Computed values

| compound | symmetry | system | method | remark | result | experimental value |
|---|---|---|---|---|---|---|
| CaLa2RhO6 | R-3 | -0.75% biaxial strain in the (0001) plane | PBEsol+DMFT | - | maximum long-time d-shell magnetic moment in the paramagnetic phase 0.809 μB; max. instantaneous d moment 1.403 μB | - |
| ordered Rb0.5Na0.5PbP | P3m1 | - | HSE06 | - | calculated band gap 0.79 eV | - |
| ordered BeGeP0.5Sb0.5As | P1 | ordered P1 structure with 58% unlike-atom pairs | PBEsol | doubtful: it relaxed to a cell whose proportions differ from the given one's by over 8% | heat of formation -0.09 eV per atom | - |
| ZrRu8 | I4/mmm | - | PBEsol | - | cell volume per atom 14.2 A^3/atom | - |
| Na3MnO4 | I-42m | - | TM | - | electron effective mass m* 1.99 m₀ | - |
| Ag2CuAsO4 | P1 | - | B1WC | - | calculated Eg (direct) 1.701 eV | - |
| W2Re2Se5Te3 | P3m1 | - | rev-vdW-DF2 | - | net spin moment 0.04 μB per atom | - |
| SnBr2 | Pnma | - | rev-vdW-DF2 | - | calculated band gap 2.36 eV | band gap = 3.5 eV (single crystal, 300 K, optical absorption) |
| ordered Hg0.75Zn0.25S0.5Se0.5 | Cmm2 | uniaxial [100] strain of -2% | PBEsol | - | E_strained − E_unstrained 1.699 meV per atom; longitudinal stress in uniaxial tension (+) or compression (−) -0.981 GPa | - |
| TiRu4Al3 | P4/mmm | - | r²SCAN | - | density 8.159 g/cm^3; average nearest-neighbor distance 2.594 Å | - |
| Zr2FeGaC | P4/mmm | - | HSE06 | not the ground state | lowest Γ-point phonon frequency excluding acoustic modes (imaginary reported as negative) 114.7 1/cm | - |
| ordered Mg0.4Hg0.2Zn0.4Te | I-4m2 | - | PET-OMat-S+D3(BJ) (machine-learned potential) | - | lowest Γ-point phonon frequency excluding acoustic modes (imaginary reported as negative) 24.72 1/cm | - |